DFT results

ZrTi5N6 (#12), (1 0 0)-oriented surface, 6.4 Å film by vdW-DF-C09 -> work function Φ 3.08 eV
CoCu2 (C2/m), (110) surface, 7.1 Å film by r²SCAN -> net spin moment 0.63 Bohr magnetons per atom
HfTaC2 (#166), (11-20)-oriented surface, 9.7 Å film by rev-vdW-DF2 -> DOS near EF (about ±0.2 eV) 0.385 states/eV per atom
ordered Mg0.5Zn0.5Cl2, Cu substitutional on Zn (Cu_{Zn}) in a sheet, 16.7% Cu by AM05 -> electron affinity 6.97 eV
In3AsSb2 (#119), neutral Sb self-interstitial (Sb_{i}), 30-atom cell by PBEsol -> maximum displacement of a host atom from its unrelaxed position 1.513 Å
NbWB2 (#38), (0 1 0)-oriented surface, 9.6 Å film by LDA -> surface energy γ 4.34 J/m²
Ga2NAs (R3m), (11-20) surface, 3.6 Å film by PBEsol -> VBM depth below vacuum 5.48 eV
Pb2TiSnO6 (#25), neutral vacant O site (Va_{O}) (site 4 of 5), 30-atom cell, from the pure elements by PBE -> formation energy 2.94 eV
ordered Mg0.5Zn0.5O (#8), neutral vacant Zn site (Va_{Zn}) (site 2 of 3), 36-atom cell, from the pure elements by MACE-MPA-0 (machine-learned potential) -> formation energy 4.07 eV
Al2SeS (P63mc), sheet, 1 layer by LDA -> electron band mass 0.52 m_0
LiAuAsCl (Pmmn), (010) surface, 9.5 Å film by r2SCAN+SOC -> calculated band gap 0.00 eV
WMo3Se3Te5 (Pm), neutral Te vacancy (site 3 of 5), 24-atom cell, from the pure elements by r2SCAN+rVV10 (remark: doubtful: it includes the strain energy of another functional's geometry) -> formation energy 2.62 eV
Sr2TiMnO6 (#123) by rSCAN (remark: doubtful: it includes the strain energy of another functional's geometry) -> formation energy per atom -3.06 eV/atom
3R-WS2, two-dimensional structure, 4 layers by HSE06@PBE -> calculated band gap 1.51 eV [experiment: WS2 (R3m): optical gap 2.0 eV (nanostructure, 1 layer, 295 K, photoluminescence)]
ordered Si0.5Ge0.25Sn0.25 (#160), Bi substitutional on Sn (Bi_{Sn}), 1 in 7 by LDA -> DOS near EF (about ±0.4 eV) 0.189 states/eV per atom
ScGaO3 (R-3), (11-20) surface, 5.2 Å film by LDA -> electron affinity 4.21 eV